Computed values

crystal; symmetry; case; functional; remark; calculated E_g [eV]; lab value
Ta4Hf4AgBa4K3O24; P-43m, #215; -; r2SCAN; -; 3.35; -
potassium samarium oxide KSmO2; R-3m, #166; -; HSE06; 4f levels left out; 5.28; -
bismuth manganese gallium oxide BiMnGaO5; Pbam, #55; -; r2SCAN+U; -; 1.38; -
Y3SbTe6; C2/m, #12; -; HSE06; -; 1.54; -
Sc6Se3S4; R3, #146; -; revTPSS; -; 0.00; -
Pt2TiO6; P321; -; r2SCAN+U; -; 0.99; -
Li5Al3B2Te10; I-42d; -; B3LYP; -; 3.24; -
orthorhombic perovskite sodium magnesium fluoride; -; -; DD-RSH-CAM; -; 14.28; -
cadmium beryllium selenide CdBeSe2; I-42d, #122; -; HSE06; -; 2.78; -
W4SiO12; C2/c, #15; -; r2SCAN+U; -; 1.66; -
magnesium aluminum hafnium nitride MgAl4HfN6; Cm, #8; -; r2SCAN; -; 4.17; -
HfTaP2; Imm2; -; r2SCAN; -; 0.00; -
AlBe2CN; R3m, #160; -; HSE06; -; 2.20; -
CuGeAsS; R3m, #160; -; HSE06; -; 0.34; -
sodium trisulfide (Na2S3); C2/c, #15; -; r2SCAN+rVV10; -; 1.42; -
sperrylite (platinum diarsenide); -; -; HSE06; -; 0.62; band gap = 0.8 eV (thermal gap)
MgSi2O5; Cmme, #67; -; DD-r2SCANH; -; 9.72; -
zircon-type lutetium orthovanadate; I41/amd, #141; -; HSE06; -; 4.59; band gap = 3.76 eV (optical absorption)
Fe-Co-Pd compound Fe8Co7Pd; Pm-3m, #221; -; r2SCAN; -; 0.00; -
Ti2GeO6; P42/mnm, #136; -; HSE06; -; 2.98; -
KGeAs; P63mc, #186; -; HSE06; -; 0.92; -
CdMgGe2As4; I-4, #82; -; HSE06; -; 1.11; -
TaHfKRbON3; Pbca, #61; -; HSE06; -; 3.30; -
ordered Hg0.5Zn0.5Te; I-42d, #122; -; HSE06; -; 0.98; -
Hf2ZrB4P; P-6m2; -; r2SCAN; -; 0.00; -
chalcopyrite ZnSiSb2; -; -; HSE06; -; 1.17; -
yttrium nickel zirconium oxide Y4Ni3ZrO14; R-3m, #166; -; r2SCAN+U; -; 0.71; -
magnesium tetraboride (MgB4); Pnma, #62; -; HSE06; -; 0.69; -
M′-type neodymium tantalate; -; start: r²SCAN; GW (G0W0@r2SCAN); 4f levels left out; 6.18; -
HfGeTe4; Pm; -; rev-vdW-DF2; -; 0.36; HfGeTe4 (Cmc21): band gap = 0.6 eV (UV-vis-NIR absorption)
lithium yttrium scandium carbide Li2YScC2; P-4m2, #115; -; r2SCAN; -; 0.73; -
sodium tantalum niobium oxide Na2TaNbO4; Pmma, #51; -; r2SCAN; -; 1.76; -